DFT results

SrPbTiSnO6 (Pmm2) | LDA | formation energy: -2.59 eV per atom
tetragonal CoIr (P4/nmm, No. 129), P4/nmm order with 50% unlike pairs | PET-OMat-S (machine-learned potential) | formation energy: 0.05 eV per atom
In2AgSn (P-3m1) | PBE | formation energy: 0.05 eV per atom
orthorhombic ZnB4Sn (Pmmm, No. 47) | PET-MAD-S 1.6 (machine-learned potential) (remark: doubtful: it relaxed to a cell whose proportions differ from the given one's by over 8%) | formation energy: 0.51 eV per atom
trigonal ZrWHfC3 (P3m1, No. 156) | PBEsol | formation energy: -0.67 eV per atom
trigonal RuCoNiGe6 (P3m1, No. 156) | r²SCAN | formation energy: -0.05 eV per atom
B11 TiCu | PET-MAD-S 1.6 (machine-learned potential) | formation energy: -0.15 eV per atom [observed: formation enthalpy -22.25 kJ/mol (calorimetry)]
tetragonal LaRuSi3 (I4mm, No. 107) | RPBE | formation energy: -0.66 eV per atom
orthorhombic GeSiO4 (Fmmm, No. 69) | r2SCAN+rVV10 (remark: doubtful: it includes the strain energy of another functional's geometry) | formation energy: -2.34 eV per atom
Cd2HgTe3 (C222) | PBE | formation energy: -0.36 eV per atom
CaScFe4 (F-43m) | rev-vdW-DF2 (remark: doubtful: it includes the strain energy of another functional's geometry) | formation energy: 0.00 eV per atom
hexagonal Be2GaN2Cl (P-6m2, No. 187) | PBE | formation energy: -0.42 eV per atom
tetragonal Cs2AgBiBr6 (P4/mmm, No. 123) | PET-OMat-S (machine-learned potential) | formation energy: -1.22 eV per atom
trigonal Mo2SSe2Te (P3m1, No. 156), P3m1 order with 4% unlike pairs | LDA (remark: doubtful: it includes the strain energy of another functional's geometry) | formation energy: -0.65 eV per atom
rhombohedral Al2AsP (R-3m, No. 166) | PBE | formation energy: -0.27 eV per atom
tetragonal Ag2InSn (P4/mmm, No. 123) | PBE | formation energy: 0.05 eV per atom
tetragonal CuPbO2 (P4mm, No. 99) | r2SCAN+rVV10 (remark: doubtful: it includes the strain energy of another functional's geometry) | formation energy: -0.98 eV per atom
rhombohedral SnGe9 (R3m, No. 160) | PBE (remark: doubtful: it includes the strain energy of another functional's geometry) | formation energy: 0.05 eV per atom
tetragonal BaTi2HfO6 (P4/mmm, No. 123) | PBE | formation energy: -2.70 eV per atom
monoclinic YInAl2O6 (Cm, No. 8) | PBEsol | formation energy: -2.84 eV per atom
orthorhombic ZrSi (Cmmm, No. 65) | MS2 (remark: doubtful: it includes the strain energy of another functional's geometry) | formation energy: -0.51 eV per atom [observed: ZrSi (phase not stated): formation enthalpy -154.81 kJ/mol (298 K)]
trigonal AgAuCuIn (P3m1, No. 156) | LDA (remark: doubtful: it includes the strain energy of another functional's geometry) | formation energy: 0.07 eV per atom
CuInCr2Se6 (R3) | LAK (remark: doubtful: it includes the strain energy of another functional's geometry) | formation energy: -0.41 eV per atom
HfZrTi2S8 (Cmm2) | PBE | formation energy: -1.29 eV per atom